{"compound": "cubic BAs", "method": "GFN1-xTB (tight binding)", "modulus of rigidity (Hill average) [GPa]": 128.9, "Young's modulus E in the Hill approximation [GPa]": 304.0, "elastic constant C11 [GPa]": 289.6, "elastic constant C12 [GPa]": 92.14, "elastic constant C44 [GPa]": 154.0, "νH": 0.179, "observed": "shear modulus = 128 GPa (zinc blende, single crystal, from measured elastic constants), Young's modulus = 388 GPa (cubic, single crystal), C11 = 285 GPa (cubic, single crystal, 298 K), C12 = 79.5 GPa (zinc blende, single crystal, from C11 and literature bulk modulus), C44 = 173 GPa (single crystal, 295 K, picosecond interferometry), Poisson's ratio = 0.22 (cubic)"}